We ran MACE-MPA-0 (machine-learned potential) on orthorhombic TaIrO$_4$ (space group Pmn2$_1$) and found that its arithmetic mean of the Voigt and Reuss shear moduli is 76.00 GPa, its polycrystalline Young's modulus (Hill) is 203.8 GPa, its VRH Poisson's ratio is 0.341, its longitudinal wave velocity of the polycrystalline aggregate is 5.501 km s⁻¹, its S-wave velocity of the polycrystalline material is 2.705 km s⁻¹ and its Debye temperature derived from elastic moduli is 398.9 K.
When cubic KBaAs (space group F$\bar{4}$3m) is calculated with SOGGA, the arithmetic mean of the Voigt and Reuss shear moduli is 11.28 GPa, the polycrystalline Young's modulus (Hill) is 29.32 GPa, the elastic modulus C$_{11}$ is 45.28 GPa, the elastic modulus C$_{12}$ is 13.99 GPa and the elastic modulus C$_{44}$ is 9.03 GPa.
When hexagonal ScPd$_6$Si$_2$ (space group P$\bar{6}$2m) is calculated with PET-MAD-S 1.6 (machine-learned potential), the arithmetic mean of the Voigt and Reuss shear moduli is 35.54 GPa, the polycrystalline Young's modulus (Hill) is 98.91 GPa, the elastic modulus C$_{11}$ is 207.1 GPa, the elastic modulus C$_{12}$ is 165.6 GPa, the elastic modulus C$_{13}$ is 124.9 GPa and the elastic modulus C$_{33}$ is 160.0 GPa.
When bridgmanite (magnesium metasilicate) is calculated with r²SCAN, the arithmetic mean of the Voigt and Reuss shear moduli is 178.3 GPa, the polycrystalline Young's modulus (Hill) is 434.9 GPa, the VRH Poisson's ratio is 0.220, the longitudinal wave velocity of the polycrystalline aggregate is 10.99 km s⁻¹ and the S-wave velocity of the polycrystalline material is 6.586 km s⁻¹. In the lab, MgSiO3 (Pnma) shows a shear modulus of 175 GPa (orthorhombic perovskite (Pbnm), 300 K, Brillouin light scattering), a Poisson's ratio of 0.224 (300 K, isotropic average from Brillouin data of Yeganeh-Haeri), a longitudinal speed of sound of 10.94 km/s (perovskite, 298 K) and a transverse speed of sound of 6.69 km/s (perovskite, 298 K). In the lab, MgSiO3 (phase not stated) shows a Young's modulus of 90 GPa (ceramic).
When trigonal W$_2$Co$_8$NiGa (space group P3m1) is calculated with MACE-MPA-0 (machine-learned potential), the arithmetic mean of the Voigt and Reuss shear moduli is 74.22 GPa, the polycrystalline Young's modulus (Hill) is 199.4 GPa, the elastic modulus C$_{11}$ is 331.7 GPa, the elastic modulus C$_{12}$ is 163.7 GPa, the elastic modulus C$_{13}$ is 146.8 GPa and the elastic modulus C$_{33}$ is 330.4 GPa.
When hexagonal Sc$_2$HfO (space group P6$_3$/mmc) is calculated with MACE-MPA-0 (machine-learned potential), the arithmetic mean of the Voigt and Reuss shear moduli is 67.83 GPa, the polycrystalline Young's modulus (Hill) is 171.0 GPa, the elastic modulus C$_{11}$ is 245.2 GPa, the elastic modulus C$_{12}$ is 89.84 GPa, the elastic modulus C$_{13}$ is 60.52 GPa and the elastic modulus C$_{33}$ is 179.1 GPa.
When tetragonal TiPt$_5$P (space group P4/mmm) is calculated with PET-OMat-S (machine-learned potential), the arithmetic mean of the Voigt and Reuss shear moduli is 70.75 GPa, the polycrystalline Young's modulus (Hill) is 191.1 GPa, the elastic modulus C$_{11}$ is 294.9 GPa, the elastic modulus C$_{12}$ is 178.0 GPa, the elastic modulus C$_{13}$ is 163.4 GPa and the elastic modulus C$_{33}$ is 318.1 GPa.
When RbKNaP (space group P63mc) is calculated with SevenNet-l3i5 (machine-learned potential), the arithmetic mean of the Voigt and Reuss shear moduli is 9.00 GPa, the polycrystalline Young's modulus (Hill) is 22.96 GPa, the elastic modulus C$_{11}$ is 32.01 GPa, the elastic modulus C$_{12}$ is 13.51 GPa, the elastic modulus C$_{13}$ is 11.44 GPa and the elastic modulus C$_{33}$ is 21.06 GPa.
We ran MACE-MPA-0 (machine-learned potential) on PbMg2Cl6 (space group P-31m) and found that its arithmetic mean of the Voigt and Reuss shear moduli is 14.57 GPa, its polycrystalline Young's modulus (Hill) is 37.82 GPa, its elastic modulus C$_{11}$ is 54.99 GPa, its elastic modulus C$_{12}$ is 24.90 GPa, its elastic modulus C$_{13}$ is 21.21 GPa and its elastic modulus C$_{33}$ is 40.86 GPa.
We ran GGA-PBEsol on wurtzite MgS (space group P63mc) and found that its arithmetic mean of the Voigt and Reuss shear moduli is 17.66 GPa, its polycrystalline Young's modulus (Hill) is 48.11 GPa, its elastic modulus C$_{11}$ is 84.75 GPa, its elastic modulus C$_{12}$ is 50.35 GPa and its elastic modulus C$_{13}$ is 44.19 GPa.
When Hg5Se4Te (space group P3m1) is calculated with Stillinger-Weber (force field), the arithmetic mean of the Voigt and Reuss shear moduli is 17.09 GPa, the polycrystalline Young's modulus (Hill) is 45.88 GPa, the elastic modulus C$_{11}$ is 71.27 GPa, the elastic modulus C$_{12}$ is 37.98 GPa, the elastic modulus C$_{13}$ is 35.26 GPa and the elastic modulus C$_{33}$ is 78.01 GPa.
We ran PET-OMat-S (machine-learned potential) on SrMnNiGa2 (space group C2) and found that its arithmetic mean of the Voigt and Reuss shear moduli is 11.82 GPa, its polycrystalline Young's modulus (Hill) is 32.73 GPa, its VRH Poisson's ratio is 0.385, its longitudinal wave velocity of the polycrystalline aggregate is 3.304 km s⁻¹, its S-wave velocity of the polycrystalline material is 1.431 km s⁻¹ and its Debye temperature derived from elastic moduli is 178.5 K.
When monoclinic Li$_3$MgPd$_4$Zn$_4$ (space group Cm) is calculated with SevenNet-l3i5 (machine-learned potential), the arithmetic mean of the Voigt and Reuss shear moduli is 28.24 GPa, the polycrystalline Young's modulus (Hill) is 76.95 GPa, the VRH Poisson's ratio is 0.363, the longitudinal wave velocity of the polycrystalline aggregate is 4.347 km s⁻¹, the S-wave velocity of the polycrystalline material is 2.018 km s⁻¹ and the Debye temperature derived from elastic moduli is 276.8 K.
When orthorhombic VWIr$_{10}$ (space group Imm2) is calculated with PET-OMat-S (machine-learned potential), the arithmetic mean of the Voigt and Reuss shear moduli is 170.1 GPa, the polycrystalline Young's modulus (Hill) is 437.2 GPa, the VRH Poisson's ratio is 0.285, the longitudinal wave velocity of the polycrystalline aggregate is 5.239 km s⁻¹, the S-wave velocity of the polycrystalline material is 2.871 km s⁻¹ and the Debye temperature derived from elastic moduli is 391.1 K.
We ran PET-OMat-S (machine-learned potential) on Mn8Sn (space group I4/mmm) and found that its arithmetic mean of the Voigt and Reuss shear moduli is 78.12 GPa, its polycrystalline Young's modulus (Hill) is 207.1 GPa, its elastic modulus C$_{11}$ is 309.1 GPa, its elastic modulus C$_{12}$ is 116.6 GPa, its elastic modulus C$_{13}$ is 169.1 GPa and its elastic modulus C$_{33}$ is 252.6 GPa.
When triclinic C$_6$Al$_2$Cl$_{10}$N$_2$Se$_4$ (space group P$\bar{1}$) is calculated with rVV10, the arithmetic mean of the Voigt and Reuss shear moduli is 4.20 GPa, the polycrystalline Young's modulus (Hill) is 11.48 GPa and the VRH Poisson's ratio is 0.367.